Simulation summary

HgTiO3 [P21/c] was studied in DFT-HSE06, where its theoretical least direct gap equals 3.55 eV and its theoretical band gap with spin-orbit coupling equals 3.54 eV.

Within r2SCAN+U, monoclinic RhVO4 [P2_1, No. 4] is found to have a theoretical least direct gap of 0.62 eV.

Within DFT-HSE06, NaSn2O3(OH)3 [Cm] is found to have a theoretical least direct gap of 4.58 eV.

triclinic Ga13As5O32 [P-1, No. 2] was studied in DFT-HSE06, where its theoretical least direct gap equals 3.40 eV and its theoretical band gap with spin-orbit coupling equals 3.40 eV.

Within DFT-HSE06, orthorhombic SnGe2Si [Cmcm, No. 63] is found to have a theoretical least direct gap of 0.31 eV and a theoretical band gap with spin-orbit coupling of 0.22 eV.

Within DFT-HSE06, rhombohedral AgTaO3 [R-3c, No. 167] is found to have a theoretical least direct gap of 3.55 eV.

W4O13 [P1] was studied in DFT-HSE06, where its theoretical least direct gap equals 3.55 eV.

Within DFT-r2SCAN, tetragonal TaIrSn [P4_2/mmc, No. 131] is found to have a theoretical least direct gap of 0.59 eV. In the lab, TaIrSn (F-43m) shows a smallest direct gap of 2.4 eV (powder, diffuse reflectance).

Within DFT-HSE06, tetragonal Ag2HgSnTe4 [I-42m, No. 121] is found to have a theoretical least direct gap of 0.27 eV and a theoretical band gap with spin-orbit coupling of 0.00 eV.

orthorhombic RbLiO [Pnma, No. 62] was studied in DFT-HSE06, where its theoretical least direct gap equals 3.90 eV and its theoretical band gap with spin-orbit coupling equals 3.85 eV.

Within DFT-HSE06, monoclinic BiP9 [P2_1/m, No. 11] is found to have a theoretical least direct gap of 1.75 eV and a theoretical band gap with spin-orbit coupling of 1.71 eV.

Na2BiNbO6 [R3] was studied in DFT-HSE06, where its theoretical least direct gap equals 2.88 eV.